We ran PET-MAD-S 1.6 (machine-learned potential) on CdCu2Te4Ti (I-42m, tetragonal) and found that its cell volume per atom is 28.9 Å³/atom.
We ran PET-OMat-S (machine-learned potential) on AlGa3As2Sb2 (P1) (P1 order with 42% unlike pairs) and found that its cell volume per atom is 26.8 Å³/atom.
When MnS3Sb (C2/m, monoclinic) is calculated with DFT-LDA, the cell volume per atom is 19.6 Å³/atom.
We ran PET-MAD-S 1.6 (machine-learned potential) on LiPb (P4/mmm) and found that its cell volume per atom is 22.3 Å³/atom. In the lab, LiPb (R-3m) shows a volume of 22.21 Å³/atom (diffraction).
When CoGe2Pd3 (Amm2, orthorhombic) is calculated with PET-OMat-S (machine-learned potential), the cell volume per atom is 15.1 Å³/atom.
When InGaScAlO6 (Cm) (+1.5% biaxial strain in the (001) plane) is calculated with DFT (PBE), the cell volume per atom is 12.5 Å³/atom.
When L10 CuNi (under uniaxial strain of -1% in the [110] direction) is calculated with optB88-vdW, the cell volume per atom is 11.2 Å³/atom.
When NaScTe2 (I4/mcm) is calculated with DFT (PBE), the cell volume per atom is 31.8 Å³/atom.
We ran DFT (PBE) on rock-salt NTi (biaxial ε∥ = -2%, (001) plane) and found that its cell volume per atom is 9.3 Å³/atom. When unstrained NTi (Fm-3m) is measured, the volume is 9.49 Å³/atom (diffraction).
When As5GaIn4 (R3m, rhombohedral) is calculated with DFT (PBE), the cell volume per atom is 28.4 Å³/atom.
We ran PBE+U on Fe4Gd3Ge4 (Immm, orthorhombic) and found that its cell volume per atom is 17.9 Å³/atom.
We ran DFT (PBEsol) on Au2Bi4LuY (P4mm, tetragonal) and found that its cell volume per atom is 24.9 Å³/atom.